Compound & Space group & Case & Theory & Theoretical smallest direct gap [eV] & measured \\
\hline
zinc-blende InP & - & biaxially strained by +1.5% in the (111) plane & HSE06@PBE & 1.105 & unstrained InP (sphalerite, F-43m): band gap 1.35 eV (at Γ) \\
MgS & Fm-3m & on the lattice of MgSe & HSE06@PBE & 3.752 & - \\
MgGeN2 & P3m1 & -0.8% biaxial strain in the (0001) plane & LDA & 0.286 & MgGeN2 (Pna21): band gap 4.28 eV (film, optical transmittance) \\
Ga2ScN3 & I-4m2 & - & optB88-vdW & 2.267 & - \\
2H-CuScO$_{2}$ & P6$_{3}$/mmc & - & PBE0 & 4.479 & CuScO2 (3-layer polytype, R-3m): optical gap 3.88 eV (powder, UV-vis absorption spectra) \\
Mg2 O3 Zn1 & I4/mmm & - & GW (G0W0 from PBE) & 5.313 & - \\
ilmenite-type MgGeO$_{3}$ & - & - & LDA & 4.063 & MgGeO3 (Pbca): optical gap 5.68 eV (polycrystal, 295 K, diffuse reflectance) \\
arsenopyrite (FeAsS) & - & - & PBEsol & 0.914 & band gap 0.78 eV \\
3C-SiC & F-43m & - & GW (G0W0 from PBE) & 5.623 & smallest direct gap 6.0 eV (3C, 298 K) \\
vacancy-ordered double perovskite Cs$_{2}$SnBr$_{6}$ & Fm$\bar{3}$m & - & LDA & 1.226 & - \\
cubic diamond (C) & - & biaxially strained by -2% in the (001) plane & GW (G0W0 from PBE) & 7.237 & unstrained C (diamond, Fd-3m): smallest direct gap 7.02 eV (single crystal, 295 K, reflectance) \\
hexagonal Li$_{3}$P & - & - & GW (G0W0 from PBE) & 3.001 & - \\